DFT results

DFT-PBEsol run on orthorhombic MgMn₂Se₂Te (space group Imm2, #44), in the unit cell of MgZn₂Se₂Te finished: magnetic moment per atom = 1.66 μB/atom
rev-vdW-DF2 run on tetragonal strontium thiogallate (space group I422, #97) finished: harmonic average of the effective mass of holes over crystal directions = 0.855 m_e
PBEsol+DMFT run on cubic TiAgZn₂ (space group Fm3̄m, #225) finished: highest long-lived on-site d-electron moment in the paramagnetic (PM) phase = 0.431 μB, largest instantaneous d-shell magnetic moment = 1.862 μB, quasi-particle mass in units of the bare band mass = 1.343
DFT-HSE06 run on cubic ordered In₀.₇₅Al₀.₂₅N (space group P4̄3m, #215) finished: calculated VBM–CBM gap = 1.54 eV
DFT-PBEsol run on tetragonal TiTa₂Ru (space group I4/mmm, #139) finished: bulk resistivity at room temperature = 15.0 μΩ cm
HISS run on Heusler MnCo₂Ge, pressurized to 10 GPa (remark: without LO-TO splitting) finished: maximum zone-center phonon frequency (no LO-TO splitting) = 314 cm-1
DFT-PBEsol run on cubic Ba₂TiFeO₆ (space group Fm3̄m, #225) (remark: doubtful) finished: lowest zone-center optical phonon frequency (negative if imaginary) = 140.6 cm-1
ωB97X run on trigonal GaAl₂PAs₂ (space group P3m1, #156), +1.2% (0001) biaxial strain finished: calculated minimum direct energy gap = 6.550 eV, strain energy = 3.348 meV atom⁻¹, average in-plane stress (tensile positive) = 2.327 GPa
BEEF-vdW run on rhombohedral Te₂P₂S (space group R3̄m, #166) (remark: doubtful) finished: electron effective mass m* = 0.11 m_e
DFT-PBEsol run on V₂CGe MAX phase finished: bulk resistivity at room temperature = 22.7 μΩ cm; vs lab value: resistivity 21 μΩ cm (295 K)
MACE-MPA-0+D3(BJ) (machine-learned potential) run on monoclinic Sb₂SSeTe (space group P2₁/m, #11) finished: lowest zone-center optical phonon frequency (negative if imaginary) = 49.93 cm-1
DFT-PBEsol run on orthorhombic BaSrFe₄P₂As₂ (space group Amm2, #38) finished: DOS within ~0.4 eV of EF = 0.695 states/eV per atom, G_Hill = 54.24 GPa, E_Hill = 136.2 GPa, frequency of the highest optical mode at Γ in the computed cell = 421.6 cm-1, mixing energy relative to SrFe₂PAs and BaFe₂PAs in the I4mm structure = 10.75 meV atom⁻¹, VRH Poisson's ratio = 0.255
DFT-r2SCAN run on Mg2Si (space group Fm-3m), +2% biaxial strain in the (111) plane finished: a-axis lattice constant = 6.397 angstrom, density ρ = 1.947 g/cc, average nearest-neighbor distance = 2.726 angstrom, min. Si–1NN distance = 2.726 angstrom, largest Si–ligand distance in the first coordination shell = 2.784 angstrom, (111) out-of-plane strain = -0.761 %; vs lab value: unstrained Mg2Si (antifluorite, Fm-3m): a = 6.338 Å (298 K); unstrained Mg2Si (fluorite, Fm-3m): density 1.94 g/cm³ (293 K)
DFT-r2SCAN run on tetragonal BaMgAsBr (space group P4/nmm, #129), -2% (110) biaxial strain finished: lowest zone-center optical phonon frequency (negative if imaginary) = 46.53 cm-1, one-third of the trace of the high-frequency dielectric tensor = 6.269, long-wavelength refractive index n∞ averaged over polarisation directions = 2.504
DFT-HSE06 run on tetragonal In₂Ga₂AlAs₅ (space group I4̄m2, #119), +0.8% (001) biaxial strain finished: a-axis lattice constant = 4.163 angstrom, unit cell dimension c = 29.13 angstrom, density ρ = 5.069 g/cc, average nearest-neighbor distance = 2.514 angstrom, min. Ga–1NN distance = 2.490 angstrom, largest Ga–ligand distance in the first coordination shell = 2.496 angstrom
r2SCAN+rVV10 run on orthorhombic boron nitride (space group Fmm2, #42), +2% (010) biaxial strain finished: volume per atom = 9.2 A^3/atom; vs lab value: unstrained BN (F-43m): volume 5.91 Å³/atom (diffraction)
DFT-HSE06 run on hexagonal TaRhFe (space group P6₃/mmc, #194) finished: lowest zone-center optical phonon frequency (negative if imaginary) = 98.41 cm-1
DFT-r2SCAN run on K3Ta2BiO9 (space group P-3m1), +2.25% biaxial strain in the (0001) plane (remark: without LO-TO splitting) finished: maximum zone-center phonon frequency (no LO-TO splitting) = 841 cm-1
DFT-r2SCAN run on GaAl2N3 (space group Cmc21) finished: volume per atom = 10.7 A^3/atom
DFT-PBEsol run on tetragonal Ti₃ZnAl₂ (space group P4/mmm, #123) finished: bulk resistivity at room temperature = 25.7 μΩ cm
r2SCAN+D3(BJ) run on monoclinic BiRhI₆ (space group C2, #5), under uniaxial strain of -0.75% in the [100] direction finished: a-axis lattice constant = 7.253 angstrom, lattice constant b = 12.69 angstrom, unit cell dimension c = 7.121 angstrom, density ρ = 5.762 g/cc, average nearest-neighbor distance = 2.743 angstrom, min. I–1NN distance = 2.691 angstrom
optB88-vdW run on tetragonal CrMn₂Ni (space group P4/mmm, #123), under uniaxial strain of -0.75% in the [100] direction (remark: doubtful) finished: magnetic moment per atom = 1.18 μB/atom
rSCAN run on rhombohedral rubidium dichloroiodide (space group R3̄m, #166) finished: calculated minimum direct energy gap = 2.800 eV
WC run on Ta2CoRu5 (space group I4/mmm), at 3 GPa finished: DOS within ~0.2 eV of EF = 1.095 states/eV per atom